Simulation summary

compound; space group; case; theory; cell volume per atom [Å3/atom]; measured
ordered SrNi₂Si₁.₅Ge₀.₅; Amm2; -; r2SCAN+rVV10; 16.8; -
F₆MnRb₂Ta; Fm-3m; -; SCAN; 15.6; -
AuLa₂LiO₂Te₂; P-4m2; (001) biaxial strain, ε = +1.5%; HISS; 21.9; -
ordered AlP₀.₂₅As₀.₇₅; C2/m; -; HSE06; 17.5; -
S₂ScZn; R-3m; -; r²SCAN; 17.5; -
zircon-type LuO₄P; -; external pressure of 6 GPa; r²SCAN; 11.1; LuO4P (I41/amd) at ambient pressure: volume = 11.45 Å³/atom (diffraction)
Mg2Si; Fm-3m; -; SG4; 21.0; volume = 21.22 Å³/atom (diffraction)
CCrN₂Nb₂; Immm; -; PET-OMat-S (machine-learned potential); 10.6; -
Rh2Sn3Pb; Fmm2; at 12 GPa; GGA-PBEsol; 18.4; -
Sc6GaN7; R-3; -; PET-OMat-S (machine-learned potential); 11.3; -
AgF₆KPt; P312; -; r2SCAN-L; 17.3; -
PtS₂Se₂Sn; P-3m1; (0001) biaxial strain, ε = +2%; rVV10; 22.9; -
Cs₂HgNa₂P₂; R-3m; -; PET-OMat-S+D3(BJ) (machine-learned potential); 34.8; -
CaHNSr; R3m; -; TPSS; 17.9; -
AsPd₂SiSr; I4mm; -; r²SCAN; 19.0; -
Cs2MoOF5; I4mm; -3.6% biaxial strain in the (001) plane; PBEsol0; 20.1; -
black phosphorus (P); -; -; rVV10; 20.4; volume = 19.03 Å³/atom (293 K, diffraction)
Ga2AlP3; I-4m2; +1.5% biaxial strain in the (001) plane; WC; 20.9; -
MgN₂Ta; R-3m; -; HSE06; 10.3; -
CoFeNi₂; P4/mmm; -; OFR2; 10.6; -
At₈Be₃Zn; C2; -; r2SCAN+D3(BJ); 38.4; -
ordered Ta₀.₇₅Nb₀.₂₅N; P-6m2; -; GGA-PBEsol; 10.6; -
VB; Pnma; -; HSE06; 8.8; VB (Cmcm): volume = 9.43 Å³/atom (diffraction)
AlIn₃La₃Mg₂Y₃; Imm2; -; r²SCAN; 28.3; -